{"formula": "BaMn2Ge2", "sg": "#139", "observed": "ordered moment = 3.66 μB (for Mn, 2 K, neutron powder diffraction)", "xc": "PBEsol+SOC", "DOS near EF (about ±0.4 eV) [states/eV per atom]": 0.653, "max. atomic spin moment ms [μ_B]": 2.280, "largest absolute orbital contribution to an atom's magnetic moment [μ_B]": 0.028}
{"formula": "Si5C3Ge2", "sg": "#44", "xc": "AM05", "DOS near EF (about ±0.4 eV) [states/eV per atom]": 0.167}
{"formula": "Fe2P-type Pt2Ge", "xc": "BEEF-vdW", "DOS near EF (about ±0.4 eV) [states/eV per atom]": 0.254}
{"formula": "TaMo2WN4", "sg": "#38", "xc": "LDA", "DOS near EF (about ±0.4 eV) [states/eV per atom]": 0.432}
{"formula": "RhMg", "sg": "R-3m", "xc": "MS1", "DOS near EF (about ±0.4 eV) [states/eV per atom]": 0.600}
{"formula": "Mg6IrRh2Cu3", "sg": "#12", "xc": "LDA", "DOS near EF (about ±0.4 eV) [states/eV per atom]": 0.338}
{"formula": "Y2Ag3AuIn2", "sg": "P-4m2", "xc": "r2SCAN", "DOS near EF (about ±0.4 eV) [states/eV per atom]": 0.347, "Γ-point frequency of the computational cell's topmost phonon branch [cm⁻¹]": 171.7, "ΔH_mix relative to YAg2In (Fm-3m) and YAu2In (Fm-3m) [meV per atom]": -6.540}
{"formula": "Zr2TaRu6Al3", "sg": "#65", "xc": "r2SCAN+SOC", "DOS near EF (about ±0.4 eV) [states/eV per atom]": 0.410}
{"formula": "Fe3Zn", "sg": "#166", "xc": "PBEsol", "DOS near EF (about ±0.4 eV) [states/eV per atom]": 0.910, "spin polarization P close to the Fermi level [%]": -2.44, "max. atomic spin moment ms [μ_B]": 2.326}
{"formula": "BaSrCa2N8", "sg": "#3", "xc": "HSE06", "DOS near EF (about ±0.4 eV) [states/eV per atom]": 0.361, "Γ-point frequency of the computational cell's topmost phonon branch [cm⁻¹]": 1672, "ΔH_mix relative to SrCaN4 (C2) and BaCaN4 (C2) [meV per atom]": 6.249}
{"formula": "LuScBiTe", "sg": "#1", "xc": "PBEsol", "DOS near EF (about ±0.4 eV) [states/eV per atom]": 0.505, "Γ-point frequency of the computational cell's topmost phonon branch [cm⁻¹]": 197.3, "ΔH_mix relative to Sc2BiTe (R-3m) and Lu2BiTe (R-3m) [meV per atom]": 1.137}
{"formula": "SrMnGe", "sg": "#129", "observed": "ordered moment = 3.29 μB (for Mn, at a low temperature, by neutron diffraction)", "xc": "TASK", "DOS near EF (about ±0.4 eV) [states/eV per atom]": 0.472, "spin polarization P close to the Fermi level [%]": -17.42, "max. atomic spin moment ms [μ_B]": 3.875}
{"formula": "SrRhCoAs2", "sg": "#119", "xc": "HSE06", "DOS near EF (about ±0.4 eV) [states/eV per atom]": 0.340}
{"formula": "Hf3ScTi4P4", "sg": "#107", "xc": "r2SCAN+SOC", "DOS near EF (about ±0.4 eV) [states/eV per atom]": 0.511}
{"formula": "Ni10SiGe", "sg": "#2", "xc": "HSE06", "DOS near EF (about ±0.4 eV) [states/eV per atom]": 0.309, "spin polarization P close to the Fermi level [%]": -16.39, "max. atomic spin moment ms [μ_B]": 0.998}
{"formula": "SnTe2", "sg": "#164", "xc": "r2SCAN+rVV10", "DOS near EF (about ±0.4 eV) [states/eV per atom]": 0.496, "Γ-point frequency of the computational cell's topmost phonon branch [cm⁻¹]": 154.9}